First-principles data

Crystal; Symmetry; Case; Method; Remark; Computed smallest direct gap [eV]; measured
Zn2In2S5; P63mc; -; r2SCAN+D3(BJ); -; 0.431; optical gap 2.65 eV (hexagonal, 77 K, from fundamental absorption edge)
GaAlN2; P3m1; (11-20)-oriented surface, 6.3 Å slab; HSE06@PBE; -; 3.413; -
zinc-blende SiC; -; (110)-oriented surface, 9.2 Å slab, dangling bonds saturated with H; HSE06@PBE; -; 2.989; bulk SiC (cubic, F-43m): smallest direct gap 6.0 eV (300 K)
BN; F-43m; (110)-oriented surface, 15.3 Å slab; r2SCAN meta-GGA; -; 3.675; BN (hexagonal (h-BN), P63/mmc): smallest direct gap 6.4 eV (film, 300 K, photocurrent spectroscopy)
GeSiO4; Pmn2_1; -; HSE06@PBE; -; 4.853; -
KI; Fm-3m; -; HSE06@PBE; -; 4.739; band gap 6.2 eV (B1 (NaCl-type))
cristobalite-type GeO2; P4_12_12; (001)-oriented surface, 5.4 Å slab; PBE0@PBE; -; 4.815; bulk GeO2 (rutile, P42/mnm): band gap 4.68 eV (10 K, optical absorption)
WMoS4; C2/m; atomically thin sheet, 1 layer thick; vdW-DF-cx; -; 1.827; bulk WMoS4 (alloy, P63/mmc): smallest direct gap 1.85 eV (photoluminescence)
Al3PAs2; P3m1; (11-20)-oriented surface, 8.0 Å slab; HSE06 hybrid DFT; -; 2.124; -
Ga2AlAs2Sb; Cm; (010)-oriented surface, 4.2 Å slab; HSE06@PBE; -; 2.219; -
ThOS; P4/nmm; (100)-oriented surface, 5.9 Å slab; DFT (PBEsol); -; 2.390; bulk ThOS (P4/nmm): band gap 2.22 eV (single crystal, single-crystal optical absorption)
Bi2O2Te; I4/mmm; (101)-oriented surface, 7.7 Å slab; r2SCAN meta-GGA; -; 1.477; -
TaNbAsP; Imm2; (010)-oriented surface, 3.4 Å slab; revPBE; doubtful: the gap is so narrow that the bands may be crossed or inverted; 0.138; -
wurtzite AlN; P6_3mc; (10-10)-oriented surface, 13.5 Å slab; r2SCAN+rVV10; -; 3.303; bulk AlN (2H, P63mc): band gap 6.2 eV (direct)
3R-MoTe2; -; atomically thin sheet, 1 layer thick; rSCAN; -; 1.165; bulk MoTe2 (P63/mmc): smallest direct gap 1.06 eV (spectroscopic ellipsometry)
Sn4Se3S5; Cm; atomically thin sheet, 1 layer thick; HSE06 hybrid DFT; -; 1.751; bulk SnS1.25Se0.75 (alloy, P-3m1): optical gap 1.71 eV (300 K, piezoreflectance)
SnSi3; R3m; (11-20)-oriented surface, 10.2 Å slab, dangling bonds saturated with H; HSEsol; -; 1.537; -
InGaAs2; Pmn2_1; -; r2SCAN meta-GGA; -; 0.292; Ga0.5In0.5As (alloy, F-43m): band gap 0.75 eV
rock-salt PbSe; Fm-3m; (001)-oriented surface, 12.3 Å slab; HSE06 hybrid DFT; -; 1.354; bulk PbSe (rocksalt, Fm-3m): smallest direct gap 0.29 eV (300 K, direct)
Ga2Al3As5; Cm; -; HSE06 hybrid DFT; -; 1.913; -
tetradymite-type Sb2SeTe2; R-3m; atomically thin sheet, 1 layer thick; HSEsol; -; 1.228; bulk Sb2SeTe2 (R-3m): band gap 0.34 eV (296 K, optical transmission)
tetragonal SrTiO3; -; (100)-oriented surface, 11.1 Å slab; DFT (PBE); -; 2.559; bulk SrTiO3 (I4/mcm): band gap 3.2 eV (single crystal, 4.2 K, spectroscopic ellipsometry)
Nb2HfO6; P4_2/mnm; (001)-oriented surface, 9.0 Å slab; HSE06 hybrid DFT; doubtful: the cells may differ in a second way, such as a distortion that only some of them made, so their differences needn't come from the stated change; 2.132; -
4H-ZnSe; P6_3mc; (10-10)-oriented surface, 10.4 Å slab; DFT (PBEsol); -; 1.415; bulk ZnSe (F-43m): band gap 2.8 eV (0 K)
Al2AsSb; P3m1; (11-20)-oriented surface, 6.3 Å slab; HSEsol; -; 1.531; -
CdHgSTe; P3m1; (11-20) surface, 8.7 Å film; r2SCAN meta-GGA; -; 1.592; -
WMoO4; Cm; atomically thin sheet, thickness of 5 layers; DFT (PBE); -; 1.453; -
2H-WSSe; -; -; DFT-LDA; -; 1.708; WSSe (alloy, P63/mmc): optical gap 1.77 eV (1 layer, micro-photoluminescence peak)
Si2N2O; -; slab model of the (110) surface, approximately 9 Å thick, with As on the outermost N sites; HSE06@PBE; -; 2.193; -
ZrSSe; Cm; -; r2SCANh; -; 1.512; -
LaSi2NbO8; I-4m2; (100) surface, 10.4 Å film; HSE06@PBE; -; 4.346; -
thenardite (Na2SO4); -; (010)-oriented surface, 12.2 Å slab; HSE03; -; 5.814; -